Simulation summary

Ti2TaN3 (titanium tantalum nitride) (space group I4/mmm) by PBEsol => V/N 9.8 A^3/atom
ZrPtNi4 (space group F-43m) by N12 => V/N 12.6 A^3/atom
Ga2Al2As3Bi (space group R3m) by LDA => V/N 24.2 A^3/atom
Bi2SnIn5SbTe (space group P1) by r²SCAN+D3(BJ)-ATM => V/N 36.6 A^3/atom
MgNbCo2 (space group P4/mmm) by PET-OMat-S (machine-learned potential) => V/N 14.5 A^3/atom
AgTlSe2 (silver thallium selenide) (space group R-3m) by HISS => V/N 23.2 A^3/atom; vs measured: AgTlSe2 (P-31m): volume = 28.01 Å³/atom (diffraction)
PdIn (space group P213) by CHGNet 0.3.0 (machine-learned potential) => V/N 18.6 A^3/atom
Ru-Cu-Al compound Ru2CuAl (space group Pmmm) by PBEsol => V/N 12.8 A^3/atom
AuCd-type PtNb, +1.6% uniaxial strain parallel to [001] by SevenNet-0 (machine-learned potential) => V/N 16.7 A^3/atom
ordered CGe0.5Si3.5 (space group Imm2) by PET-OMAD-S (machine-learned potential) => V/N 16.0 A^3/atom
A15 PtV3, +1.5% uniaxial strain parallel to [110] by CHGNet 0.3.0 (machine-learned potential) => V/N 13.9 A^3/atom; vs measured: unstrained PtV3 (Pm-3n): volume = 13.95 Å³/atom (diffraction)
YCuTe2 (yttrium copper telluride) (space group P2/m) by PBEsol => V/N 26.6 A^3/atom
ScAuO2 (scandium gold oxide) (space group R-3m), (0001) in-plane biaxial strain of +3% by PBEsol => V/N 14.1 A^3/atom
BP (space group R-3m) by r2SCAN => V/N 11.7 A^3/atom; vs measured: BP (F-43m): volume = 11.77 Å³/atom (diffraction)
AgRb5O2Te (space group P4/mmm) by r²SCAN+D4 => V/N 33.8 A^3/atom
ordered Mg0.4Zn0.6O (space group R3m) by HSE06 => V/N 11.9 A^3/atom
Zr2TiV3O2 (zirconium titanium vanadium oxide) (space group Imm2) by PBEsol => V/N 13.3 A^3/atom
BaBe2As2 (space group I4/mmm) by SCAN => V/N 19.7 A^3/atom
aluminum orthoniobate (space group F-43m) by AM05 => V/N 23.7 A^3/atom
SrMgCd5 (space group I-4m2) by r²SCAN+D4 => V/N 23.4 A^3/atom
ordered HgS0.25Se0.75 (space group R3m) by r2SCAN => V/N 28.7 A^3/atom
ordered HfPtZn0.25Hg0.75 (space group P-1) by r2SCAN => V/N 18.4 A^3/atom
rutile ruthenia by LDA => V/N 10.1 A^3/atom; vs measured: volume = 10.46 Å³/atom (diffraction)
rhombohedral GeSe (space group R3m) by LDA => V/N 21.3 A^3/atom; vs measured: GeSe (Pnma): volume = 22.57 Å³/atom (diffraction)
3R-tungsten(IV) sulfide, (0001) in-plane biaxial strain of +1.5% by rev-vdW-DF2 => V/N 18.4 A^3/atom; vs measured: unstrained WS2 (R3m): volume = 17.74 Å³/atom (diffraction)
MgHgZnSSe2 (space group Cc) by PBEsol => V/N 24.4 A^3/atom
ordered Cd0.6Hg0.4Se (space group R3m) by PBEsol => V/N 28.4 A^3/atom
FrRb3Se2 (space group P-4m2) by HSE03 => V/N 46.3 A^3/atom
Li2In (space group I4/mmm) by PET-MAD-S 1.6 (machine-learned potential) => V/N 18.4 A^3/atom
Y3AsTe2 (space group P-3m1), (0001) in-plane biaxial strain of +1.5% by HSE06 => V/N 27.8 A^3/atom
Mo-Ru-Al compound Mo2RuAl (space group P4mm) by r2SCAN => V/N 14.8 A^3/atom
tantalum diboride (space group R-3m) by r2SCAN => V/N 10.5 A^3/atom; vs measured: TaB2 (P6/mmm): volume = 8.90 Å³/atom (diffraction)